hcp elemental iron, +1.5% [0001]/[1-100] shear strain
functional: vdW-DF2
remark: without LO-TO splitting
maximum zone-center phonon frequency (no LO-TO splitting): 299 cm⁻¹

Cs2PbCl2At2 (I4/mmm), +2% uniaxial strain along [110], other dimensions held
functional: PBEsol
remark: without LO-TO splitting
maximum zone-center phonon frequency (no LO-TO splitting): 116 cm⁻¹

MgHgGe2As4 (No. 82)
functional: BEEF-vdW
remark: without LO-TO splitting
maximum zone-center phonon frequency (no LO-TO splitting): 274 cm⁻¹

LaCo2SiGe (No. 107)
functional: PET-OMat-S (machine-learned potential)
remark: without LO-TO splitting
maximum zone-center phonon frequency (no LO-TO splitting): 369 cm⁻¹

SrPd2Pt2Ag (No. 44)
functional: SevenNet-0 (machine-learned potential)
remark: without LO-TO splitting
maximum zone-center phonon frequency (no LO-TO splitting): 219 cm⁻¹

sulfurous anhydride (SO2) (No. 135)
functional: rVV10
remark: without LO-TO splitting
maximum zone-center phonon frequency (no LO-TO splitting): 1178 cm⁻¹
measured: SO2 (Aea2): highest zone-centre phonon 1322 cm⁻¹ (infrared absorption)

MgCuSe2 (No. 8)
functional: PET-OMat-S (machine-learned potential)
remark: without LO-TO splitting
maximum zone-center phonon frequency (no LO-TO splitting): 275 cm⁻¹

ZrNi2As2 (P-3m1)
functional: PBEsol
remark: without LO-TO splitting
maximum zone-center phonon frequency (no LO-TO splitting): 290 cm⁻¹

wolframite-type scandium orthotantalate (No. 13), +1.5% (010) biaxial strain
functional: HSE06
remark: without LO-TO splitting
maximum zone-center phonon frequency (no LO-TO splitting): 825 cm⁻¹

Ir2Cu2Rh (No. 12)
functional: r2SCAN
remark: without LO-TO splitting
maximum zone-center phonon frequency (no LO-TO splitting): 263 cm⁻¹

TaNb2Mo5 (No. 139)
functional: PET-OMat-S (machine-learned potential)
remark: without LO-TO splitting
maximum zone-center phonon frequency (no LO-TO splitting): 259 cm⁻¹

Ag3Sn4 (R-3m)
functional: r2SCAN
remark: without LO-TO splitting
maximum zone-center phonon frequency (no LO-TO splitting): 165 cm⁻¹

ScInY2N4 (No. 12)
functional: r2SCAN
remark: without LO-TO splitting
maximum zone-center phonon frequency (no LO-TO splitting): 583 cm⁻¹

Sn2Ge7Si3 (No. 156), +1.5% [1-100]/[11-20] shear strain
functional: PBEsol
remark: without LO-TO splitting
maximum zone-center phonon frequency (no LO-TO splitting): 438 cm⁻¹

ScRhH6 (No. 166)
functional: PET-OMat-S (machine-learned potential)
remark: without LO-TO splitting
maximum zone-center phonon frequency (no LO-TO splitting): 1995 cm⁻¹

Ag3GaP2O8 (No. 12)
functional: PBEsol
remark: without LO-TO splitting
maximum zone-center phonon frequency (no LO-TO splitting): 1097 cm⁻¹

Sn2Ge5Pb (No. 160)
functional: GFN1-xTB (tight binding)
remark: without LO-TO splitting
maximum zone-center phonon frequency (no LO-TO splitting): 228 cm⁻¹

cubic barium difluoride (No. 225), -1.6% (110) biaxial strain
functional: r2SCAN
remark: without LO-TO splitting
maximum zone-center phonon frequency (no LO-TO splitting): 257 cm⁻¹
measured: unstrained BaF2 (fluorite, Fm-3m): highest zone-centre phonon 240.9 cm⁻¹ (single crystal, 300 K, Raman spectroscopy)

YNi2Al (No. 194)
functional: PBEsol
remark: without LO-TO splitting
maximum zone-center phonon frequency (no LO-TO splitting): 357 cm⁻¹

indium monochloride (InCl) (No. 194)
functional: vdW-DF3-opt1
remark: without LO-TO splitting
maximum zone-center phonon frequency (no LO-TO splitting): 98 cm⁻¹

K4GaBr5 (No. 79), (001) in-plane biaxial strain of +3%, no out-of-plane cell relaxation
functional: PBEsol
remark: without LO-TO splitting
maximum zone-center phonon frequency (no LO-TO splitting): 124 cm⁻¹

Hf5Cd (P4/mmm), +1% uniaxial strain along [100]
functional: r2SCAN
remark: without LO-TO splitting
maximum zone-center phonon frequency (no LO-TO splitting): 144 cm⁻¹

Sc3N2 (No. 164)
functional: PBEsol
remark: without LO-TO splitting
maximum zone-center phonon frequency (no LO-TO splitting): 542 cm⁻¹

Ba2SrAs2 (No. 164), (0001) in-plane biaxial strain of +1.5%, no out-of-plane cell relaxation
functional: r2SCAN
remark: without LO-TO splitting
maximum zone-center phonon frequency (no LO-TO splitting): 135 cm⁻¹